First-principles data

Si$_{7}$C [I-42m, no. 121]
functional: HSE06
theoretical largest gap near E$_{F}$: 1.017 eV
theoretical E$_{LUMO}$ − E$_{HOMO}$: 1.017 eV

Gd$_{3}$AlO$_{6}$ [Cmc2$_{1}$, no. 36], neutral gadolinium-site vacancy (VGd) (site 2 of 2), 40-site supercell
functional: DD-r2SCANH
remark: doubtful
theoretical largest gap near E$_{F}$: 4.503 eV
theoretical E$_{LUMO}$ − E$_{HOMO}$: 0.921 eV
total spin magnetic moment of the cell: 74 μ_B
highest spin moment of any atom: 6.956 μ_B

Ge$_{2}$STe [Pmc2$_{1}$, no. 26], germanium-site gallium (GaGe) (next to 1 S), substituted fraction x = 1/16
functional: HSE06
theoretical largest gap near E$_{F}$: 0.442 eV
theoretical E$_{LUMO}$ − E$_{HOMO}$: 0.000 eV

Ba2LaTaO6 [R-3], Sr substituting for Ta, 1 in 4
functional: DD-RSH-CAM
remark: doubtful
theoretical largest gap near E$_{F}$: 3.008 eV
theoretical E$_{LUMO}$ − E$_{HOMO}$: 3.008 eV

Ba$_{4}$SeTe$_{3}$ [Cmmm, no. 65], neutral hydrogen interstitial ($\mathrm{H_{i}}$), 32-site supercell
functional: vdW-DF2
theoretical largest gap near E$_{F}$: 1.653 eV
theoretical E$_{LUMO}$ − E$_{HOMO}$: 0.000 eV

Cs$_{2}$PdHgBr$_{6}$ [I4/mmm, no. 139]
functional: HSE06
theoretical largest gap near E$_{F}$: 2.579 eV
theoretical E$_{LUMO}$ − E$_{HOMO}$: 2.579 eV

MgTe [R-3m, no. 166], tellurium-site arsenic (AsTe), substituted fraction x = 1/14
functional: HSE06+D3(BJ)
theoretical largest gap near E$_{F}$: 1.927 eV
theoretical E$_{LUMO}$ − E$_{HOMO}$: 0.777 eV
total spin magnetic moment of the cell: 1 μ_B
highest spin moment of any atom: 0.310 μ_B
observed: undoped MgTe (phase not stated): band gap = 3.6 eV

Pt$_{2}$CuS$_{4}$ [P-1, no. 2]
functional: HSE12+SOC
theoretical largest gap near E$_{F}$: 1.333 eV
theoretical E$_{LUMO}$ − E$_{HOMO}$: 1.333 eV

SrCaTi$_{2}$N$_{4}$ [P4mm, no. 99], neutral strontium interstitial ($\mathrm{Sr_{i}}$), 32-site supercell
functional: MGGAC
remark: doubtful: the moment doesn't fit the electron count, so bands are partly filled on this k-mesh
theoretical largest gap near E$_{F}$: 1.543 eV
theoretical E$_{LUMO}$ − E$_{HOMO}$: 0.000 eV

MgSn3Zn2O6 [Cm], neutral Zn vacancy (site 2 of 2), 24-atom cell
functional: HSE06+D3(BJ)
remark: doubtful: the run may have ended in a false, metastable or unconverged electronic or spin state
theoretical largest gap near E$_{F}$: 2.857 eV
theoretical E$_{LUMO}$ − E$_{HOMO}$: 0.000 eV

ilmenite-type ZnTiO$_{3}$ [R-3, no. 148]
functional: r2SCAN+rVV10
theoretical largest gap near E$_{F}$: 3.472 eV
theoretical E$_{LUMO}$ − E$_{HOMO}$: 3.472 eV
observed: band gap = 3.06 eV

α-GeTe [R3m], Mg substituting for Ge, 1 in 16
functional: r2SCAN
theoretical largest gap near E$_{F}$: 0.691 eV
theoretical E$_{LUMO}$ − E$_{HOMO}$: 0.691 eV
observed: undoped GeTe (distorted rock salt, R3m): band gap = 0.6 eV

MgZn$_{2}$S$_{3}$ [P31m, no. 157], sulfur-site phosphorus (PS) (next to 4 Zn), substituted fraction x = 1/18
functional: DSH
remark: doubtful: the k-mesh, or the interpolation on it, may be too coarse
theoretical largest gap near E$_{F}$: 2.703 eV

LiGeSe2 [P-1], Te substituting for Se (site 3 of 6), 1 in 24
functional: BEEF-vdW
theoretical largest gap near E$_{F}$: 1.022 eV
theoretical E$_{LUMO}$ − E$_{HOMO}$: 1.022 eV
observed: undoped LiGeSe2 (P-1): band gap = 2.08 eV (UV-visible-NIR diffuse reflectance)

rhombohedral graphite (C), substitutional sulfur atom (SC), substituted fraction x = 1/64
functional: HSE06
theoretical largest gap near E$_{F}$: 0.274 eV
theoretical E$_{LUMO}$ − E$_{HOMO}$: 0.274 eV
observed: undoped C (diamond, Fd-3m): band gap = 5.4 eV (0 K)

CoP$_{2}$O$_{7}$ [C2, no. 5]
functional: HSE06
theoretical largest gap near E$_{F}$: 0.528 eV
theoretical E$_{LUMO}$ − E$_{HOMO}$: 0.528 eV
highest spin moment of any atom: 3.341 μ_B